Calculated properties

Au₅Ag (space group P2/m)
functional: EAM (force field)
volume: 16.9 Å³ per atom

K2CuF4 (space group C2/m)
functional: optB88-vdW
remark: doubtful: the gap is so narrow that the bands may be crossed or inverted
calculated band gap: 0.12 eV

beta-NaS, under biaxial strain of -1.5% in the (112̄0) plane
functional: PBE+D3
volume: 21.6 Å³ per atom
experiment: unstrained NaS (R-3m): volume 26.23 Å³/atom (diffraction)

CdZnSSe (space group P3m1)
functional: PBE+D3(BJ)
remark: without LO-TO splitting
highest zone-center phonon: 278 cm⁻¹

K6ZnSe4 (space group P63mc)
functional: HSE06@PBE
calculated band gap: 2.55 eV

LiI (space group Fm3̄m)
functional: r²SCAN+SOC
calculated band gap: 4.65 eV
experiment: band gap 6.0 eV

GeSi₂C₃ (space group I4̄m2), using the PbSi₂C₃ cell parameters
functional: DFT-PBE
calculated smallest direct gap: 2.108 eV

grattarolaite (Fe₃PO₇)
functional: DFT-HSE06
remark: not the ground state
largest spin moment on one atom: 3.957 μB
experiment: ordered moment 4.3 μB (rhombohedral, non-centrosymmetric, powder, for Fe)

zinc-blende AlP (space group F-43m), +1.6% uniaxial strain along [110]
functional: PBEsol+D3
energy relative to the unstrained cell: 1.940 meV/atom
uniaxial stress, positive in tension: 1.877 GPa

2H-SiC, under biaxial strain of +1.6% in the (101̄0) plane
functional: DFT-PBE
hole mass (harmonic mean over directions): 0.649 m_e
experiment: unstrained SiC (6H, P63mc): hole mass 1 m_e

CdFeMn₄O₈ (space group F4̄3m)
functional: PBE+U
volume: 12.0 Å³ per atom

B4 ZnO
functional: DFT-PBEsol
remark: doubtful
static dielectric constant: 10.6
experiment: static permittivity 8.5 (wurtzite, averaged)

MoSi2C3 (space group P3m1)
functional: PET-OMat-S (machine-learned potential)
bulk modulus: 210 GPa

Ga₄P₃Bi (space group P4̄m2)
functional: revPBE
remark: doubtful
density of states within about 0.2 eV of the Fermi level: 0.023 states/eV per atom

Na₂KS₃ (space group Amm2)
functional: SevenNet-l3i5 (machine-learned potential)
formation energy: -0.87 eV per atom

KAgMnS₂ (space group I4̄m2)
functional: PET-OMat-S (machine-learned potential)
remark: not the ground state
formation energy: -0.65 eV per atom

Al₂NP (space group R3m), ε = -3% along [11̄00], all other strain components zero
functional: DFT-PBEsol
mean distance to the nearest neighbour: 2.006 Å
shortest distance from P to its first shell of neighbours: 2.237 Å
longest distance from P to its first shell of neighbours: 2.328 Å

cubic GeS (space group Fm3̄m)
functional: DFT-PBE
volume: 20.1 Å³ per atom
experiment: GeS (Pnma): volume 20.48 Å³/atom (diffraction)

CdZn₅O₆ (space group P3m1), under biaxial strain of -0.5% in the (0001) plane
functional: DFT-PBE
calculated smallest direct gap: 0.203 eV

KCs₃BrICl₂ (space group P4/mmm), under +4.5% shear between [001] and [100]
functional: HSE06@PBE
calculated band gap: 5.12 eV

VHfNbO₆ (space group Cm), using the VTiNbO₆ cell parameters
functional: DFT-PBE
mean distance to the nearest neighbour: 1.967 Å
mean distance from the Hf site to its 6 nearest neighbours: 2.056 Å

Cd₂ZnS₃ (space group Imm2)
functional: DFT-r2SCAN
lattice constant a: 4.013 Å
lattice constant b: 12.12 Å
lattice constant c: 5.744 Å
density: 4.594 g/cm³
mean distance to the nearest neighbour: 2.406 Å

ScGaN₂ (space group R3̄m)
functional: DFT-PBE
calculated band gap: 1.48 eV

YSc₄InN₆ (space group Cm), under +2.4% shear between [010] and [001]
functional: DFT-r2SCAN
static dielectric constant: 52.4

Cr6GaBi (space group P-6m2)
functional: r²SCAN+rVV10
magnetic moment: 0.21 μB per atom

InGaB₂N₄ (space group P3m1)
functional: PET-OMAD-S (machine-learned potential)
formation energy: -0.24 eV per atom

KMgF₃ fluoroperovskite, under biaxial strain of +3.6% in the (001) plane
functional: GW (G0W0 from PBE)
calculated band gap: 10.71 eV

TiVSi₄ (space group Amm2), under biaxial strain of +2.4% in the (010) plane
functional: DFT-PBEsol
volume: 13.7 Å³ per atom

NiAg₁₁Sn₃Sb (space group Pm)
functional: DFT-r2SCAN
formation energy: 0.05 eV per atom

ZrVCSi (space group R3m), using the ZrTaCSi cell parameters
functional: DFT-r2SCAN
magnetic moment: 0.25 μB per atom

Ge₅SiP₆ (space group Cm), ε = +2.4% along [100], all other strain components zero
functional: PBE+D3(BJ)
mean distance to the nearest neighbour: 2.350 Å
shortest distance from Ge to its first shell of neighbours: 2.364 Å
longest distance from Ge to its first shell of neighbours: 2.501 Å

Ga₂PAs (space group F4̄3m)
functional: WC
remark: doubtful: it includes the strain energy of another functional's geometry
formation energy: -0.34 eV per atom